V(C4O4)(OH)·3H2O (P-1): theory against experiment

Volume
- calculated, r2SCAN+U+rVV10: 9.42 Å³/atom
- expt.: 9.94 Å³/atom (diffraction)